{"formula": "gamma-Ni", "xc": "DFT-PBEsol", "net moment [μB/atom]": 0.64, "measured": "saturation moment per atom 0.606 μB (at absolute zero)"}
{"formula": "L10 NiPt", "sg": "P4/mmm", "xc": "DFT (LDA)", "net moment [μB/atom]": 0.29, "measured": "Ni0.5Pt0.5 (alloy, Fm-3m): saturation moment per atom 0.22 μB (average moment per atom)"}
{"formula": "EuGa4 intermetallic", "sg": "#139", "xc": "DFT-PBEsol", "net moment [μB/atom]": 1.38, "measured": "saturation moment per atom 1.38 μB (single crystal, in a saturating field, saturation magnetization)"}
{"formula": "TiCrN2 (titanium chromium nitride)", "sg": "#123", "case": "(110) surface plane, 6.3 Å film", "xc": "DFT-PBE", "net moment [μB/atom]": 0.72}
{"formula": "Cs3VCr2F12 (cesium vanadium chromium fluoride)", "sg": "#38", "xc": "DFT-PBE", "net moment [μB/atom]": 0.44}
{"formula": "Pt3Au2Cu intermetallic", "case": "slab cut parallel to the (100) plane, about 9 Å thick (on the ordered crystal's own axes), with Ni for the outermost Au", "xc": "DFT-PBE", "net moment [μB/atom]": 0.22}
{"formula": "TiNbO4", "sg": "I-4m2", "case": "(100) surface, 5.9 Å film", "xc": "DFT-PBEsol", "net moment [μB/atom]": 0.01}
{"formula": "Fe6SnGe2Si3", "sg": "#156", "xc": "DFT (r2SCAN)", "net moment [μB/atom]": 0.89}
{"formula": "CoCuAl intermetallic", "sg": "#216", "xc": "DFT (LDA)", "net moment [μB/atom]": 0.00}
{"formula": "Co2Pd2Ag5Sn3 intermetallic", "sg": "#156", "xc": "DFT-PBEsol", "net moment [μB/atom]": 0.24}
{"formula": "FeCl2 (iron chloride)", "sg": "#136", "case": "(100) surface plane, 11.9 Å film", "xc": "DFT (LDA)", "remark": "not the ground state", "net moment [μB/atom]": 1.33}
{"formula": "LaC2 (lanthanum carbide)", "case": "slab cut parallel to the (110) plane, about 14 Å thick, with Ce for the outermost La", "xc": "DFT-PBE", "net moment [μB/atom]": 0.13}